Q: What does revPBE give for ordered Mo$_{0.5}$W$_{0.5}$O$_3$ (R$\bar{3}$m) (superlattice period 2 + 2) (remark: doubtful: the gap is so narrow that the bands may be crossed or inverted)?
A: The calculated E$_{gap}$ is 0.13 eV.

Task: estimate the PBEsol0 result for CdHgO2 (P3m1).
Answer: calculated E$_{gap}$ 0.60 eV

Q: What does r²SCAN give for ordered PbSnTe$_{0.5}$S$_{0.5}$Se (P4/mmm) (superlattice period 1 + 1)?
A: The calculated E$_{gap}$ is 0.00 eV.

Task: estimate the GGA-PBE result for Zr2SiGeO8 (I-4).
Answer: calculated E$_{gap}$ 4.11 eV

Task: estimate the HSE result for a 2D sheet of S2 W1 (bilayer, one layer rotated by 180°, S directly above W).
Answer: calculated E$_{gap}$ 1.92 eV

Q: What does HSE06@PBE give for a 2D sheet of Bi2 S3 (parallel-stacked bilayer, S on top of S)?
A: The calculated E$_{gap}$ is 1.60 eV.

Task: estimate the GLLB-SC result for 2H-WSe$_2$ (P6$_3$/mmc).
Answer: calculated E$_{gap}$ 1.35 eV
Experimentally, it has a band gap of 1.2 eV (n-type).

Task: estimate the GGA-PBE result for ordered Cd$_{0.5}$Mg$_{0.25}$Zn$_{0.25}$Te (P222$_1$) (superlattice period 2 + 2).
Answer: calculated E$_{gap}$ 1.27 eV

Q: What does PBEsol+D3(BJ) give for a 2D sheet of Ga1 Se1 (bilayer, one layer rotated by 180°, Se at the hollow site)?
A: The calculated E$_{gap}$ is 1.31 eV.

Q: What does HSE06@PBE give for rock-salt CaSe?
A: The calculated E$_{gap}$ is 3.09 eV.
When CaSe (Fm-3m) is measured, the band gap is 3.85 eV.

Task: estimate the PBE0@PBE result for anatase HfO$_2$.
Answer: calculated E$_{gap}$ 6.99 eV
As measured, HfO2 (phase not stated) has a band gap of 5.8 eV (approximate value).

Task: estimate the HSE result for a 2D sheet of S2 Zr1 (parallel-stacked bilayer, S on top of S).
Answer: calculated E$_{gap}$ 1.78 eV